Simulation summary

rSCAN gives rock-salt BaS in Fm-3m a calculated lowest direct bandgap of 2.663 eV. Measurements on it find a smallest direct gap of 3.94 eV (NaCl structure, 2 K, at X).
DFT-LDA predicts that an isolated sheet of TiZrSe4 (in-plane εxx = εyy = -1.6%) (remark: doubtful: it includes the strain energy of another functional's geometry) has a strain-induced change in total energy of -11.62 meV per atom.
GGA-PBE gives FeRuTa2 in P4/mmm, #123 an E_f of -0.3 eV per atom.
DFT-LDA gives CdCl2 in R-3m, #166 a relative permittivity εr (electronic contribution, averaged over directions) of 3.658, a mean long-wavelength refractive index of 1.913 and a refractive index difference ne − no of -0.178. In experiments on CdCl2 (R-3m), the refractive index is 1.85 (at 589 nm, middle principal value).
GGA-PBEsol predicts that H2Mg2SiO5 in Imm2 has a directional harmonic mean hole mass ⟨1/mh*⟩⁻¹ of 6.690 m₀.
GGA-PBEsol predicts that Sc2YN3 in P4/mmm, #123 (remark: doubtful) has a VRH shear modulus G of 145.7 GPa, a Hill-averaged Young's modulus of 349.4 GPa, an elastic tensor component C11 of 386.7 GPa, an elastic tensor component C12 of 96.28 GPa, an elastic tensor component C13 of 94.52 GPa and an elastic tensor component C33 of 396.1 GPa.
GGA-PBEsol predicts that CuLiAsCl in Pmmn, #59 has a V/N of 19 Å³/atom.
r²SCAN gives CaTlF3 in Pm-3m, #221 (remark: without LO-TO splitting) a highest phonon wavenumber at q = 0 (without LO–TO splitting) of 440 cm⁻¹.
DFT-LDA predicts that In3PAs2 in Imm2, #44 has a V/N of 27 Å³/atom.
MACE-MPA-0 (machine-learned potential) gives cubic CaTiO3 in Pm-3m a bulk modulus B0 of 180 GPa. Experiment gives CaTiO3 (orthorhombic perovskite, Pnma) a bulk modulus of 181 GPa (300 K, high-pressure XRD equation of state).
GGA-PBE gives TaScCa2O6 in Pmm2, #25 (keeping the Pb2ScTaO6 lattice) (remark: doubtful) a directional harmonic mean hole mass ⟨1/mh*⟩⁻¹ of 1.668 m₀.
optB88-vdW predicts that GeBiSbS4 in Cm has a V/N of 25 Å³/atom.
DFT-LDA gives MgHg2Zn2S5 in Imm2 a directional harmonic mean hole mass ⟨1/mh*⟩⁻¹ of 0.275 m₀.
DFT-LDA gives CuS2 in Pa-3, #205 (starting from the Pbca phase) (remark: doubtful: it includes the strain energy of another functional's geometry) an energy difference ΔE with respect to the Pa-3 phase of -1.28 meV per atom.
PET-OMat-S (machine-learned potential) predicts that HgPb2SeTe2 in I4mm, #107 has a V/N of 32 Å³/atom.
GLLB-SC gives ZrNF in F-43m, #216 (uniaxially strained by +1% along [001]) a calculated band gap of 5.8 eV.
r²SCAN predicts that AuAl in Cmmm has an electronic density of states near the Fermi level (within about 0.2 eV) of 0.201 states/eV per atom and an avg. Fermi velocity vF of 13.67 10⁵ m/s.
SevenNet-0 (machine-learned potential) gives Ga2Ni2LuC in I4/mmm, #139 an E_f of -0.2 eV per atom.
GGA-PBE gives BaSrTi2O6 in Fm-3m (+1.6% uniaxial strain along [001]) a strain-induced change in total energy of 2.263 meV per atom and a σ_uniaxial (tensile > 0) of 3.584 GPa.
EAM (force field) gives Al2CuAg in P-6m2, #187 (remark: doubtful: it relaxed to a cell whose proportions differ from the given one's by over 8%) a wavenumber of the lowest-lying optical phonon at the Brillouin zone centre (negative if imaginary) of 54.38 cm⁻¹.
revPBE+D3(BJ) gives BaB6 in Pm-3m, #221 (ε_biax = +3% in the (111) plane) a V/N of 11 Å³/atom. In the lab, unstrained BaB6 (Pm-3m) shows a volume of 11.11 Å³/atom (diffraction).
r²SCAN gives Sn2AgAs2 in R-3m, #166 an electronic density of states near the Fermi level (within about 0.2 eV) of 0.319 states/eV per atom.
GFN1-xTB (tight binding) gives Si2GeN4 in P2_1/m, #11 (ε_biax = -1.2% in the (100) plane) a directional harmonic mean hole mass ⟨1/mh*⟩⁻¹ of 2.025 m₀, a strain-induced change in total energy of 3.404 meV per atom and a ⟨σ∥⟩ (tension positive) of -3.879 GPa.
GGA-PBEsol predicts that InAgO in P4/mmm, #123 (at 2.5 GPa) has a D_calc of 8.048 g/cm³ and an average nearest-neighbor distance ⟨dNN⟩ of 2.273 Å.